As measured, PbSe (Fm-3m) has a volume of 28.71 Å³/atom (diffraction). BEEF-vdW predicts that rock salt PbSe has a V/N of 30.9 Å³/atom.

When ZrSi2 (Cmcm) is measured, the volume is 16.79 Å³/atom (diffraction). r2SCANh predicts that C49 ZrSi$_2$ has a V/N of 16.6 Å³/atom.

OFR2 gives CaZn$_2$P$_2$ (space group P$\bar{3}$m1, #164) a formation enthalpy of -0.77 eV atom⁻¹.

Experimentally, Tl3CuNb2Se12 (P21/c) has a volume of 26.09 Å³/atom (175 K, diffraction). PBE+D3 gives Tl$_3$CuNb$_2$Se$_{12}$ (space group P2$_1$/c, #14) (remark: D3 may have made this false) a V/N of 26.4 Å³/atom.

Measurements on RhGe (Pnma) find a = 5.704, b = 3.215, c = 6.504 Å (orthorhombic MnP-type, Pnma setting, single crystal X-ray diffraction, on the paper's own axes). r2SCANh gives RhGe (space group Pnma) a lattice parameter a of 5.656 Å, a unit-cell edge length b of 3.265 Å and a unit-cell edge length c of 6.442 Å.

revPBE+D3 predicts that kotoite-type Ni$_3$(BO$_3$)$_2$ (remark: D3 may have made this false) has an ion-clamped dielectric constant of 6.17.

BLYP predicts that Si2ON2 (space group Cmc21) has a C$_{33}$ of 328 GPa, a C$_{44}$ of 135 GPa and a C$_{66}$ of 74.3 GPa.

r2SCANh predicts that HoCoO$_3$ (space group Pnma, #62) (remark: 4f levels left out) has a calculated bandgap energy of 2.50 eV.